Computed values

| Crystal | Symmetry | Case | Functional | Remark | Mean atomic volume [Å³/atom] | expt. |
|---|---|---|---|---|---|---|
| TiW3S6Se2 | R-3m | - | DFT-r2SCAN | - | 19 | - |
| lithium copper fluoride Li3CuF6 | R3 | - | SevenNet-0 (machine-learned potential) | - | 10 | - |
| YPd | Pm-3m | - | PET-MAD-S 1.6 (machine-learned potential) | - | 22 | - |
| Y7LuC3N | R3m | at p = 3 GPa | PET-OMat-S (machine-learned potential) | - | 21 | - |
| ordered CdS0.5Se0.5 | Pmmn | - | DFT-PBEsol | - | 21 | - |
| intermetallic AuBi | I4/m | - | DFT-r2SCAN | - | 27 | - |
| intermetallic Zr3Pd3Al2Ga | Ama2 | - | SevenNet-l3i5 (machine-learned potential) | doubtful: it relaxed to a cell whose proportions differ from the given one's by over 8% | 18 | - |
| Ca5Ga2P4 | Cmce | - | DFT-r2SCAN | - | 27 | - |
| strontium calcium ruthenium oxide SrCaRu2O6 | P4/mmm | - | SCAN | doubtful: the run may have ended in a false, metastable or unconverged electronic or spin state | 12 | - |
| barium magnesium copper arsenide Ba3Mg2Cu2As4 | P-3m1 | under uniaxial strain of +1% in the [11-20] direction | PET-OMAD-S (machine-learned potential) | - | 25 | - |
| Nb5CN4 | R-3m | - | DFT-r2SCAN | - | 11 | - |
| CuAlBr4 | I-4 | - | DFT-PBEsol | - | 29 | CuAlBr4 (P-42c): volume 29.04 Å³/atom (293 K, diffraction) |